First-principles data

| Compound | Space group | measured | Functional | Remark | Result |
|---|---|---|---|---|---|
| Mn2 O8 V3 | P63mc | - | r²SCAN+rVV10 | - | largest atomic moment 3.83 μB; magnetisation 0.00 T; lead of parallel spins over the best other order -26 meV per magnetic atom |
| Ti3Cu2O | P4132 | - | r²SCAN+rVV10 | - | largest atomic moment 0.41 μB; magnetisation 0.00 T; size of the spin polarisation at Fermi level 0.00 %; lead of parallel spins over the best other order -4 meV per magnetic atom |
| Co6 Li1 Y12 | Im-3 | - | r2SCAN meta-GGA | the magnetic order is undecided | largest atomic moment 0.90 μB; magnetisation 0.00 T; size of the spin polarisation at Fermi level 23 %; lead of parallel spins over the best other order 4 meV per magnetic atom |
| Co1 Fe3 | P4/mmm | Co1 Fe3 (phase not stated): saturation magnetisation 2.504 T (298 K) | r2SCAN meta-GGA | - | largest atomic moment 2.87 μB; magnetisation 2.49 T; size of the spin polarisation at Fermi level 17 %; lead of parallel spins over the best other order 220 meV per magnetic atom |
| Mn7 O12 Si1 | I41/acd | - | r2SCAN meta-GGA | - | largest atomic moment 4.09 μB; magnetisation 1.62 T; lead of parallel spins over the best other order 10 meV per magnetic atom |
| Co7 Fe1 | Fm-3m | - | revTPSS | - | largest atomic moment 2.59 μB; magnetisation 1.96 T; size of the spin polarisation at Fermi level 66 %; lead of parallel spins over the best other order 115 meV per magnetic atom |
| Y12Ni6Cd | Im-3 | - | r2SCAN meta-GGA | the magnetic order is undecided | largest atomic moment 0.08 μB; magnetisation 0.05 T; size of the spin polarisation at Fermi level 3 % |
| patrónite (VS4) | - | - | r²SCAN+rVV10 | - | largest atomic moment 0.96 μB; magnetisation 0.00 T; lead of parallel spins over the best other order -117 meV per magnetic atom |
| CeTiGe3 | P63/mmc | ordered moment 1.5 μB (hexagonal perovskite BaNiO3-type, powder, for Ce, neutron diffraction), saturation moment per atom 0.344 μB (hexagonal perovskite BaNiO3-type, 2 K, magnetization) | r2SCAN meta-GGA | the magnetic order is undecided | largest atomic moment 0.92 μB; magnetisation 0.00 T; size of the spin polarisation at Fermi level 0.00 %; lead of parallel spins over the best other order -2 meV per magnetic atom |
| Cr2 F5 | C2/c | ordered moment 3.59 μB (for Cr, 2 K, neutron powder diffraction) | r2SCAN meta-GGA | - | largest atomic moment 3.03 μB; magnetisation 0.00 T; lead of parallel spins over the best other order -12 meV per magnetic atom |
| Mn1 Os1 | Pm-3m | - | r2SCAN meta-GGA | - | largest atomic moment 3.26 μB; magnetisation 1.31 T; size of the spin polarisation at Fermi level 81 %; lead of parallel spins over the best other order 72 meV per magnetic atom |
| Fe11 O16 Ti1 | Pnnm | - | r²SCAN+U | - | largest atomic moment 3.86 μB; magnetisation 0.39 T; lead of parallel spins over the best other order -166 meV per magnetic atom |